Simulation summary

* NaSnAlF6 (No. 1): PET-MAD-S 1.6+D3(BJ) (machine-learned potential) (remark: doubtful: it relaxed to a cell whose proportions differ from the given one's by over 8%) bulk modulus 27 GPa
* CsNO3 (Pmmn): GGA-PBEsol lowest optical phonon at the zone centre (negative if imaginary) 32.95 cm⁻¹, mean electronic relative permittivity 2.532, long-wavelength refractive index (mean over directions) 1.591; vs experiment: CsNO3 (hexagonal, P31): refractive index = 1.55
* ordered GaSe0.5S0.5 (No. 156), ε_[1-100] = +1.5%, uniaxial: vdW-DF2 (remark: without LO-TO splitting) top optical phonon 296 cm-1; vs experiment: unstrained GaSe0.5S0.5 (alloy, layered hexagonal, P63/mmc): highest zone-centre phonon = 340 cm⁻¹ (Raman spectroscopy)
* BaSbO3 (No. 146), constrained to the BaBiO3 lattice: HSE mean distance to the nearest neighbour 2.163 Å, mean distance from the Sb site to its 6 nearest neighbours 2.212 Å
* PtTe2 (No. 205): r²SCAN shear modulus (Hill average) 28.89 GPa, Young's modulus (Hill average) 79.02 GPa, elastic constant C11 138.2 GPa, elastic constant C12 80.17 GPa, elastic constant C44 28.79 GPa, Poisson's ratio (Hill average) 0.368
* Mg2SiO4 (P-3m1), +1% biaxial strain in the (0001) plane: LAK calculated smallest direct gap 5.673 eV; vs experiment: unstrained Mg2SiO4 (forsterite, Pnma): band gap = 8.7 eV (300 K, normal-incidence specular reflectance)
* BaLaAuS3 (No. 63): GGA-PBEsol bulk modulus 53 GPa
* PtPd5As (P4/mmm): SevenNet-0 (machine-learned potential) volume 16.2 Å³/atom
* Al3PSb2 (No. 44), +4.5% (001) biaxial strain: PBEsol+D3 volume 26.8 Å³/atom
* BaHfN2O8 (No. 12): GGA-PBEsol (remark: doubtful) hole mass (harmonic mean over directions) 3.226 m_e
* C15 MgZn2 (Fd-3m): GGA-PBEsol volume 15.9 Å³/atom; vs experiment: MgZn2 (P63/mmc): volume = 16.23 Å³/atom (diffraction)
* LaNi2Al3 (No. 191): GGA-PBEsol energy of formation -0.58 eV/atom
* RuCo2Al3 (No. 123): MS-PBEl energy of formation -0.67 eV/atom
* Ca2AgGaTe4 (No. 121): r²SCAN mean electron mass 0.22 m_e
* Cu2SiS3 (Imm2), on the lattice of Cu2GeS3: PET-OMat-S (machine-learned potential) (remark: without LO-TO splitting) top optical phonon 505 cm-1
* Bi2InSbSe6 (No. 6): r²SCAN volume 29.7 Å³/atom
* K2Na2GeO4 (No. 12): r²SCAN energy of formation -1.48 eV/atom
* W2CoIr3 (R-3m), on the lattice of Nb2CoIr3: DFT-LDA density of states within about 0.2 eV of the Fermi level 1.369 states/eV per atom, spin polarisation near the Fermi level -13.38 %, largest spin moment on one atom 0.832 μB
* Hf3InN4 (No. 221): r²SCAN energy of formation -1.34 eV/atom
* ordered Na0.5K0.5In0.5Ga0.5F3 (No. 216): HSE06+BSE binding energy of the lowest direct exciton 0.944 eV, energy of the lowest bright exciton 4.242 eV, refractive index at 589 nm with excitons 1.862
* Sr2OPo (P4/nmm), +1.5% shear strain between [001] and [110]: r2SCAN+D3(BJ) mean electronic relative permittivity 5.282, long-wavelength refractive index (mean over directions) 2.298
* Hf3TiPd2 (P4mm), -2.4% biaxial strain in the (001) plane, other dimensions held: HSE density of states within about 0.2 eV of the Fermi level 0.515 states/eV per atom, energy relative to the unstrained cell 21.75 meV/atom, mean in-plane stress, positive in tension -8.381 GPa
* BaMgAg (I4/mmm): rSCAN volume 32.1 Å³/atom
* Sc2CoAg (No. 123), under an applied pressure of 6 GPa: DFT-LDA volume 15.5 Å³/atom
* ordered W0.5Mo0.5Pt (No. 139): RPA@r2SCAN energy of formation -0.25 eV/atom
* Sn2GeSi5 (Cmm2): r²SCAN calculated band gap 0.40 eV
* Mg4BiPN6 (No. 8): B3LYP calculated smallest direct gap 3.235 eV
* ordered In0.6Ga0.4As0.8Sb0.2 (No. 160), +2% (0001) biaxial strain: MACE-MPA-0 (machine-learned potential) energy relative to the unstrained cell 6.509 meV/atom, mean in-plane stress, positive in tension 1.793 GPa
* ordered Sc0.75Ga0.25N (No. 65), -1% (010) biaxial strain: GGA-PBEsol (remark: without LO-TO splitting) top optical phonon 678 cm-1
* Ca2PI (R3m): PET-OMAD-S (machine-learned potential) volume 29.0 Å³/atom; vs experiment: Ca2PI (R-3m): volume = 29.75 Å³/atom (diffraction)
* Ca3Te2Se (No. 71): GGA-PBEsol volume 29.2 Å³/atom
* CrF6 (No. 148), under an applied pressure of 4 GPa: DFT-LDA volume 9.9 Å³/atom